Simulation summary

KCuTe (P4/nmm) by PET-OMat-S (machine-learned potential) (remark: without LO-TO splitting) => top optical phonon 143 cm-1
zinc-blende mercury telluride by DFT-PBEsol => shear modulus (Hill average) 13.99 GPa, Young's modulus (Hill average) 37.78 GPa, elastic constant C11 52.57 GPa, elastic constant C12 37.02 GPa, elastic constant C44 20.72 GPa, Poisson's ratio (Hill average) 0.351; vs experiment: shear modulus = 14.6 GPa (290 K, Hill average from single-crystal stiffnesses), Young's modulus = 39.4 GPa (290 K, Hill average from single-crystal stiffnesses), C11 = 53.61 GPa (sphalerite, 300 K), C12 = 36.6 GPa (cubic), C44 = 20.4 GPa (single crystal, 290 K), Poisson's ratio = 0.35 (290 K, Hill average from single-crystal stiffnesses)
Ni3S2 (R32) by PET-OMAD-S (machine-learned potential) => bulk modulus 143 GPa
A15 Mo3Os (Pm-3n) by DFT-PBEsol (remark: doubtful) => phonon-limited resistivity at 300 K 60 μΩ cm
ZrW2 (Fd-3m) by DFT-PBEsol => volume 18 Å³/atom; vs experiment: volume = 18.40 Å³/atom (diffraction)
TaNb3C4 (Pm-3m) by DFT-PBE => highest zone-centre vibration of the computed cell 585.7 cm⁻¹, energy of mixing from TaC and NbC in the Fm-3m structure -2.326 meV/atom
Au5Sn (R32), under uniaxial strain of +0.8% in the [0001] direction by DFT-PBEsol => density of states within about 0.2 eV of the Fermi level 0.249 states/eV per atom, Drude plasma energy (mean over directions) 6.121 eV, Drude plasma energy (in the basal plane) 6.500 eV, Drude plasma energy (along c) 5.280 eV, resistivity times mean free path, ρλ (mean over directions) 13.08 10⁻¹⁶ Ω m², resistivity times mean free path, ρλ (in the basal plane) 11.47 10⁻¹⁶ Ω m²
LiScS2 (R-3m), P = 8 GPa by optB88-vdW => hole mass (harmonic mean over directions) 0.750 m_e
Na2IBr (P4/mmm) by DFT (LDA) => transverse speed of sound in a polycrystal 1.796 km/s, elastic Debye temperature 197.0 K
PdSiGe (I-4m2) by rVV10 => volume 18 Å³/atom
AlBNP (P3m1), P = 8 GPa by WC => volume 11 Å³/atom
thallium iodide (Fm-3m) by DFT-PBEsol => shear modulus (Hill average) 7.44 GPa, Young's modulus (Hill average) 19.68 GPa, elastic constant C11 48.27 GPa, elastic constant C12 3.65 GPa, elastic constant C44 2.78 GPa
AlB2-type titanium diboride (P6/mmm) by PET-OMat-S (machine-learned potential) (remark: without LO-TO splitting) => top optical phonon 884 cm-1
KTiS2 (P-3m1) by WC => volume 20 Å³/atom
zinc-blende beryllium selenide (F-43m), under uniaxial strain of -1.5% in the [111] direction by GFN1-xTB (tight binding) => energy relative to the unstrained cell 2.402 meV/atom, uniaxial stress, positive in tension -3.047 GPa
L12 PtCu3, under biaxial strain of +0.75% in the (111) plane by MEAM (force field) (remark: without LO-TO splitting) => top optical phonon 198 cm-1
D022 titanium trialuminide by DFT (r2SCAN) => bulk modulus 115 GPa; vs experiment: bulk modulus = 105.6 GPa (tI8, polycrystal, average of single-crystal constants)
wurtzite mercury selenide by DFT-PBEsol => calculated band gap 0.0 eV; vs experiment: HgSe (F-43m): band gap = 0.0 eV (zero-gap material)
In3P2Sb (Imm2) by DFT (LDA) (remark: doubtful: it includes the strain energy of another functional's geometry) => energy of formation -0.2 eV/atom
NbVSi (P3m1) by DFT (r2SCAN) => density 5.946 g/cm³, mean distance to the nearest neighbour 2.449 Å, lattice constant a 3.282 Å, lattice constant c 5.149 Å, mean distance from the Si site to its 6 nearest neighbours 2.473 Å
potassium telluride (Fm-3m) by PBE+D3(BJ) => volume 44 Å³/atom; vs experiment: volume = 46.50 Å³/atom (diffraction)
Al2ScInN4 (P4mm) by DFT-PBEsol => bulk modulus 207 GPa
α-boron (R-3m), P = 2.5 GPa by PBE+D3 => volume 7 Å³/atom; vs experiment: B (R-3m) at ambient pressure: volume = 7.32 Å³/atom (diffraction)
B1 calcium oxide, P = 16 GPa by DFT-PBEsol (remark: without LO-TO splitting) => top optical phonon 353 cm-1; vs experiment: CaO (Fm-3m) at ambient pressure: highest zone-centre phonon = 311 cm⁻¹
HfSiC2 (P-4m2), under uniaxial strain of -1% in the [100] direction by DFT (LDA) => volume 13 Å³/atom
zincite (zinc oxide), under uniaxial strain of -2% in the [0001] direction by GW (G₀W₀@PBE) => calculated band gap 1.9 eV; vs experiment: unstrained ZnO (hexagonal, P63mc): band gap = 3.3 eV
rock-salt lanthanum monoselenide (Fm-3m) by DFT (r2SCAN) => elastic constant C44 17.99 GPa, Drude plasma energy (mean over directions) 5.484 eV, resistivity times mean free path, ρλ (mean over directions) 12.04 10⁻¹⁶ Ω m², Poisson's ratio (Hill average) 0.297, longitudinal speed of sound in a polycrystal 4.321 km/s, transverse speed of sound in a polycrystal 2.321 km/s
L12 YIn3 by DFT (r2SCAN) => bulk modulus 60 GPa
In2AlN3 (P-3m1), under uniaxial strain of +2.4% in the [0001] direction by revPBE => mean electron mass 0.16 m_e
TaMo2 (I4/mmm) by PET-OMAD-S (machine-learned potential) => shear modulus (Hill average) 83.67 GPa, Young's modulus (Hill average) 224.3 GPa, elastic constant C11 388.1 GPa, elastic constant C12 158.6 GPa, elastic constant C13 162.3 GPa, elastic constant C33 369.8 GPa
rock-salt zirconium nitride by DFT-PBEsol => Poisson's ratio (Hill average) 0.253, longitudinal speed of sound in a polycrystal 8.069 km/s, transverse speed of sound in a polycrystal 4.638 km/s, elastic Debye temperature 673.8 K; vs experiment: Poisson's ratio = 0.25, Debye temperature = 515 K (calorimetric, heat capacity)
Cd2SeS (P-4m2) by DFT-PBEsol => shear modulus (Hill average) 16.34 GPa, Young's modulus (Hill average) 44.73 GPa, highest zone-centre vibration of the computed cell 270.7 cm⁻¹, energy of mixing from CdS and CdSe in the F-43m structure 5.794 meV/atom, Poisson's ratio (Hill average) 0.369, longitudinal speed of sound in a polycrystal 3.865 km/s